Computed values

Zr$_3$Be$_2$SiB$_3$ in Amm2 by a learned potential, on a structure that the potential relaxed and DFT didn't -> volume by a learned potential, on a structure that it relaxed and DFT didn't 11.95 Å³ per atom, formation energy by a learned potential, on a structure that it relaxed and DFT didn't -0.784 eV per atom, energy above rivals by a learned potential, on a structure that it relaxed and DFT didn't 63 meV per atom
BAsO4 in I-43d by a learned potential, on a structure that the potential relaxed and DFT didn't -> volume by a learned potential, on a structure that it relaxed and DFT didn't 12.02 Å³ per atom, formation energy by a learned potential, on a structure that it relaxed and DFT didn't -1.889 eV per atom, energy above rivals by a learned potential, on a structure that it relaxed and DFT didn't 82 meV per atom; vs measured: BAsO4 (P3121): volume = 10.25 Å³/atom (diffraction)
CaPt$_3$As in P4/nmm by a learned potential, on a structure that the potential relaxed and DFT didn't -> volume by a learned potential, on a structure that it relaxed and DFT didn't 18.07 Å³ per atom, formation energy by a learned potential, on a structure that it relaxed and DFT didn't -0.686 eV per atom, energy above rivals by a learned potential, on a structure that it relaxed and DFT didn't 25 meV per atom
LiMo$_2$RhPd$_2$ in P-6m2 by a learned potential, on a structure that the potential relaxed and DFT didn't -> volume by a learned potential, on a structure that it relaxed and DFT didn't 14.31 Å³ per atom, formation energy by a learned potential, on a structure that it relaxed and DFT didn't -0.102 eV per atom, energy above rivals by a learned potential, on a structure that it relaxed and DFT didn't 135 meV per atom
KB$_2$PO$_6$ in Cc by a learned potential, on a structure that the potential relaxed and DFT didn't -> volume by a learned potential, on a structure that it relaxed and DFT didn't 13.67 Å³ per atom, formation energy by a learned potential, on a structure that it relaxed and DFT didn't -2.628 eV per atom, energy above rivals by a learned potential, on a structure that it relaxed and DFT didn't 30 meV per atom
SrPt$_2$Zn$_2$ in I4/mmm by a learned potential, on a structure that the potential relaxed and DFT didn't -> volume by a learned potential, on a structure that it relaxed and DFT didn't 19.49 Å³ per atom, formation energy by a learned potential, on a structure that it relaxed and DFT didn't -0.639 eV per atom, energy above rivals by a learned potential, on a structure that it relaxed and DFT didn't 43 meV per atom
KTl3 in Pm-3m by a learned potential, on a structure that the potential relaxed and DFT didn't -> volume by a learned potential, on a structure that it relaxed and DFT didn't 29.36 Å³ per atom, formation energy by a learned potential, on a structure that it relaxed and DFT didn't -0.043 eV per atom, energy above rivals by a learned potential, on a structure that it relaxed and DFT didn't 73 meV per atom
LaTcSiH in P4/nmm by a learned potential, on a structure that the potential relaxed and DFT didn't -> volume by a learned potential, on a structure that it relaxed and DFT didn't 16.86 Å³ per atom, formation energy by a learned potential, on a structure that it relaxed and DFT didn't -0.599 eV per atom, energy above rivals by a learned potential, on a structure that it relaxed and DFT didn't 37 meV per atom
Cs3PtGe4 in Pmmn by a learned potential, on a structure that the potential relaxed and DFT didn't -> volume by a learned potential, on a structure that it relaxed and DFT didn't 34.26 Å³ per atom, formation energy by a learned potential, on a structure that it relaxed and DFT didn't -0.249 eV per atom, energy above rivals by a learned potential, on a structure that it relaxed and DFT didn't 70 meV per atom
PbO (lead(II) oxide) in P2$_1$3 by a learned potential, on a structure that the potential relaxed and DFT didn't -> volume by a learned potential, on a structure that it relaxed and DFT didn't 18.63 Å³ per atom, formation energy by a learned potential, on a structure that it relaxed and DFT didn't -1.091 eV per atom, energy above rivals by a learned potential, on a structure that it relaxed and DFT didn't 40 meV per atom; vs measured: PbO (P4/nmm): volume = 19.63 Å³/atom (78 K, diffraction); PbO (phase not stated): formation enthalpy = -219.2 kJ/mol (298 K)
K2CaSe2 in P-4m2 by a learned potential, on a structure that the potential relaxed and DFT didn't -> volume by a learned potential, on a structure that it relaxed and DFT didn't 31.80 Å³ per atom, formation energy by a learned potential, on a structure that it relaxed and DFT didn't -1.554 eV per atom, energy above rivals by a learned potential, on a structure that it relaxed and DFT didn't 141 meV per atom
YC$_3$O$_6$ in C2/m by a learned potential, on a structure that the potential relaxed and DFT didn't -> volume by a learned potential, on a structure that it relaxed and DFT didn't 16.40 Å³ per atom, formation energy by a learned potential, on a structure that it relaxed and DFT didn't -1.943 eV per atom, energy above rivals by a learned potential, on a structure that it relaxed and DFT didn't 160 meV per atom
ZrSn in Fm-3m by a learned potential, on a structure that the potential relaxed and DFT didn't -> volume by a learned potential, on a structure that it relaxed and DFT didn't 24.14 Å³ per atom, formation energy by a learned potential, on a structure that it relaxed and DFT didn't -0.426 eV per atom, energy above rivals by a learned potential, on a structure that it relaxed and DFT didn't 230 meV per atom
Li$_4$MgWN$_4$ in I-4 by a learned potential, on a structure that the potential relaxed and DFT didn't -> volume by a learned potential, on a structure that it relaxed and DFT didn't 10.69 Å³ per atom, formation energy by a learned potential, on a structure that it relaxed and DFT didn't -0.680 eV per atom, energy above rivals by a learned potential, on a structure that it relaxed and DFT didn't 175 meV per atom
Zr$_2$TiTaP$_2$ in Immm by a learned potential, on a structure that the potential relaxed and DFT didn't -> volume by a learned potential, on a structure that it relaxed and DFT didn't 16.56 Å³ per atom, formation energy by a learned potential, on a structure that it relaxed and DFT didn't -1.152 eV per atom, energy above rivals by a learned potential, on a structure that it relaxed and DFT didn't 45 meV per atom
Nb$_2$GeTe in Imm2 by a learned potential, on a structure that the potential relaxed and DFT didn't -> volume by a learned potential, on a structure that it relaxed and DFT didn't 19.25 Å³ per atom, formation energy by a learned potential, on a structure that it relaxed and DFT didn't -0.361 eV per atom, energy above rivals by a learned potential, on a structure that it relaxed and DFT didn't 202 meV per atom
Hf$_{17}$Pd$_{17}$Sn$_{16}$H$_4$ in I-4 by a learned potential, on a structure that the potential relaxed and DFT didn't -> volume by a learned potential, on a structure that it relaxed and DFT didn't 19.52 Å³ per atom, formation energy by a learned potential, on a structure that it relaxed and DFT didn't -0.714 eV per atom, energy above rivals by a learned potential, on a structure that it relaxed and DFT didn't 61 meV per atom
LaRuSnO in P4/nmm by a learned potential, on a structure that the potential relaxed and DFT didn't -> volume by a learned potential, on a structure that it relaxed and DFT didn't 20.09 Å³ per atom, formation energy by a learned potential, on a structure that it relaxed and DFT didn't -1.644 eV per atom, energy above rivals by a learned potential, on a structure that it relaxed and DFT didn't 183 meV per atom
BeP2O6 in Cc by a learned potential, on a structure that the potential relaxed and DFT didn't -> volume by a learned potential, on a structure that it relaxed and DFT didn't 14.72 Å³ per atom, formation energy by a learned potential, on a structure that it relaxed and DFT didn't -2.620 eV per atom, energy above rivals by a learned potential, on a structure that it relaxed and DFT didn't 27 meV per atom; vs measured: BeP2O6 (P21/c): volume = 11.51 Å³/atom (diffraction)
Hf$_2$Mo$_3$Zn in R-3m by a learned potential, on a structure that the potential relaxed and DFT didn't -> volume by a learned potential, on a structure that it relaxed and DFT didn't 17.34 Å³ per atom, formation energy by a learned potential, on a structure that it relaxed and DFT didn't -0.102 eV per atom, energy above rivals by a learned potential, on a structure that it relaxed and DFT didn't 69 meV per atom
IrBeSi in Pnma by a learned potential, on a structure that the potential relaxed and DFT didn't -> volume by a learned potential, on a structure that it relaxed and DFT didn't 11.82 Å³ per atom, formation energy by a learned potential, on a structure that it relaxed and DFT didn't -0.574 eV per atom, energy above rivals by a learned potential, on a structure that it relaxed and DFT didn't 3 meV per atom
KZr$_3$AsS$_4$ in Pmma by a learned potential, on a structure that the potential relaxed and DFT didn't -> volume by a learned potential, on a structure that it relaxed and DFT didn't 24.19 Å³ per atom, formation energy by a learned potential, on a structure that it relaxed and DFT didn't -1.649 eV per atom, energy above rivals by a learned potential, on a structure that it relaxed and DFT didn't 49 meV per atom
Ag$_3$O in R-3c by a learned potential, on a structure that the potential relaxed and DFT didn't -> volume by a learned potential, on a structure that it relaxed and DFT didn't 15.39 Å³ per atom, formation energy by a learned potential, on a structure that it relaxed and DFT didn't 0.086 eV per atom, energy above rivals by a learned potential, on a structure that it relaxed and DFT didn't 157 meV per atom; vs measured: Ag3O (P-31m): volume = 15.16 Å³/atom (diffraction)
ScCuSiP in P4/nmm by a learned potential, on a structure that the potential relaxed and DFT didn't -> volume by a learned potential, on a structure that it relaxed and DFT didn't 15.14 Å³ per atom, formation energy by a learned potential, on a structure that it relaxed and DFT didn't -0.663 eV per atom, energy above rivals by a learned potential, on a structure that it relaxed and DFT didn't 176 meV per atom